First-principles data

crystal & functional & longitudinal sound speed in the polycrystalline material [km/s] & polycrystalline transverse sound velocity [km/s] & ΘD (elastic) [K] & experimental value \\
\hline
nickel titanium austenite & PET-OMat-S (machine-learned potential) & 5.504 & 2.236 & 316.0 & TiNi (P21/m): Debye temperature = 356.5 K (polycrystal, calorimetric, relaxation calorimetry) \\